Simulation summary

r2SCAN+rVV10 predicts that LaYO2Te (I4mm) has a calculated minimum direct band gap of 2.720 eV.
HSEsol predicts that B5N4P (I-4) has a calculated minimum direct band gap of 4.768 eV.
DFT-r2SCAN predicts that Lu2ZrO5 (001) (Cmcm) (5.4 Å film) has a calculated minimum direct band gap of 3.557 eV.
DFT-HSE06 gives AlTiSiN (10-10) (P63mc) (4.9 Å film) (remark: doubtful: the gap is so narrow that the bands may be crossed or inverted) a calculated minimum direct band gap of 0.125 eV.
DFT-HSE06 predicts that Ga2S3 (010) (Cm) (7.3 Å film) (remark: doubtful: the cells may differ in a second way, such as a distortion that only some of them made, so their differences needn't come from the stated change) has a calculated minimum direct band gap of 3.599 eV. When bulk Ga2S3 (Cc) is measured, the band gap is 3.4 eV.
N12-SX predicts that PtGeS (100) (Pca21) (11.7 Å film) has a calculated minimum direct band gap of 0.695 eV.
DFT-PBEsol predicts that CaV2O6 (001) (C2/c) (8.3 Å film) has a calculated minimum direct band gap of 2.554 eV.
DFT-HSE06 predicts that the (100) surface of FrGaSSe (P-1) (16.6 Å film) has a calculated minimum direct band gap of 3.325 eV.
DFT-PBEsol gives In3N2P (100) (Imm2) (3.7 Å film) a calculated minimum direct band gap of 1.728 eV.
HISS gives SnSi8C (11-20) (R3m) (5.6 Å film) (remark: doubtful) a calculated minimum direct band gap of 0.647 eV.
HISS predicts that ordered MgSn0.5Si0.5As2 (100) (I-4) (6.0 Å film) has a calculated minimum direct band gap of 2.054 eV.
HISS gives GeSi2 (110) (I41/amd) (9.6 Å film, hydrogen-capped) a calculated minimum direct band gap of 2.213 eV.
DFT-HSE06 predicts that the (010) surface of Cd3ZnSe3Te (Cm) (4.3 Å film) has a calculated minimum direct band gap of 3.120 eV.
HSE03 gives MoReS4 (Cm) a calculated minimum direct band gap of 0.970 eV.
rev-vdW-DF2 gives an isolated sheet of BSe (R-3m) (4 layers) a calculated minimum direct band gap of 2.754 eV.
DFT-HSE06 gives Sn3O4 (Pbam) a calculated minimum direct band gap of 1.555 eV.
DFT-HSE06 predicts that the (11-20) surface of Mg2HgZnTe4 (P3m1) (11.2 Å film) has a calculated minimum direct band gap of 2.186 eV.
DFT-PBEsol predicts that ordered Ga0.8Al0.2P (R3m) has a calculated minimum direct band gap of 1.739 eV.
N12-SX predicts that HgSbP (11-20) (P3m1) (9.6 Å film) has a calculated minimum direct band gap of 0.524 eV.
HISS predicts that ordered Cd0.25Zn0.75Se0.5Te0.5 (11-20) (P3m1) (6.3 Å film) has a calculated minimum direct band gap of 3.087 eV.
DFT-HSE06 gives SrSeO3 (001) (P21/m) (18.7 Å film) a calculated minimum direct band gap of 5.191 eV.
HISS+SOC gives Sr2Bi2O2Te3 (C2/m) a calculated minimum direct band gap of 0.940 eV and a hole effective mass (harmonic mean over directions) of 0.282 m0.
DFT (LDA) gives ReO3-type CaZrF6 (001) (12.8 Å film) a calculated minimum direct band gap of 6.585 eV.
HSE03 gives a sheet of Hf3TiS4Se4 (Cm) (1 layer) a calculated minimum direct band gap of 0.894 eV and a hole effective mass (harmonic mean over directions) of 0.194 m0.
DFT-HSE06 gives the (11-20) surface of MgPb4S2Se3 (R3m) (6.2 Å film) (remark: doubtful: the cells may differ in a second way, such as a distortion that only some of them made, so their differences needn't come from the stated change) a calculated minimum direct band gap of 1.213 eV.
DFT-HSE06 predicts that ZnTe (010) (Pmmn) (6.6 Å film) has a calculated minimum direct band gap of 2.587 eV. As measured, bulk ZnTe (F-43m) has a band gap of 2.2 eV (approximate).
DFT (LDA) gives Rb4Hg2O (010) (C2/m) (8.5 Å film) (remark: doubtful: the gap is so narrow that the bands may be crossed or inverted) a calculated minimum direct band gap of 0.191 eV.
HISS gives the (11-20) surface of MgCd4Te5 (R3m) (4.6 Å film) a calculated minimum direct band gap of 3.178 eV.
HISS predicts that the (11-20) surface of CdSnS2 (P63mc) (6.0 Å film) has a calculated minimum direct band gap of 2.731 eV.
DFT-HSE06 predicts that the (010) surface of CsLiCdO2 (P-1) (5.6 Å film) has a calculated minimum direct band gap of 2.621 eV.
r2SCAN+rVV10 predicts that an isolated sheet of HfSeH2 (R-3m) (2 layers) has a calculated minimum direct band gap of 1.241 eV.
DFT (LDA) predicts that AgAlSe2 (101) (P42/m) (17.2 Å film) has a calculated minimum direct band gap of 2.464 eV. Experimentally, bulk AgAlSe2 (I-42d) has a band gap of 2.55 eV.